First-principles data

DFT (r2SCAN) predicts that orthorhombic Cs2ThI3Cl3 in Pmn21 has a volume of 45 Å³ per atom.
DFT (r2SCAN) gives AcBC2N2 in R-3m a net magnetic moment of 0.0 μB per atom.
r2SCAN+U+rVV10 predicts that monoclinic MnCl3 in C2/c has a volume of 22 Å³ per atom.
DFT-PBE gives rhombohedral CeFe5Al4 in R-3m a formation energy of -0.2 eV per atom.
r2SCAN+rVV10 predicts that Tl2Bi3O4Br3 in P4/mmm has a shear modulus of 25 GPa and a Young's modulus of 64 GPa.
HSE06+D3 predicts that ScSiTe3 in R-3 has a volume of 28 Å³ per atom.
DFT (r2SCAN) gives monoclinic Mn5B16 in P2/m a volume of 7 Å³ per atom.
DFT (r2SCAN) predicts that tetragonal Ta9Re2Ni2C7 in I4/mmm has a formation energy of -0.6 eV per atom.
r2SCAN+rVV10 predicts that cubic HgFe2Se4 in Fd-3m has a net magnetic moment of 0.0 μB per atom.
DFT-PBE gives cubic ordered BaHf0.5Zr0.5O3 in Fm-3m a formation energy of -3.3 eV per atom.
r2SCAN+rVV10 gives CsFe2As2 in I4/mmm (no spin) a density of 6.15 g/cm³, a cohesive energy of 3.49 eV/atom and a states at Fermi level of 1.157 per eV per atom.
DFT (r2SCAN) predicts that BaThO3 in R-3c has a density of 7.54 g/cm³, an energy above competing phases of 19 meV/atom and a cohesive energy of 6.92 eV/atom. In the lab, BaThO3 (phase not stated) shows a density of 7.66 g/cm³.
DFT (r2SCAN) predicts that tetragonal Li3SbO4 in I4/mmm has a net magnetic moment of 0.0 μB per atom.
r2SCAN+U gives orthorhombic Mn3O4 in Cmcm a formation energy of -2.0 eV per atom. Experiment gives Mn3O4 (I41/amd) a formation enthalpy of -1387 kJ/mol (298 K).
r2SCAN+rVV10 predicts that triclinic Na(HF)2F·H2O in P-1 has a formation energy of -1.8 eV per atom.
DFT-PBE gives Ce2RhIn8 in P4/mmm a computed band gap of 0.0 eV. In experiments on it, the band gap is 0 eV (a metal, no gap).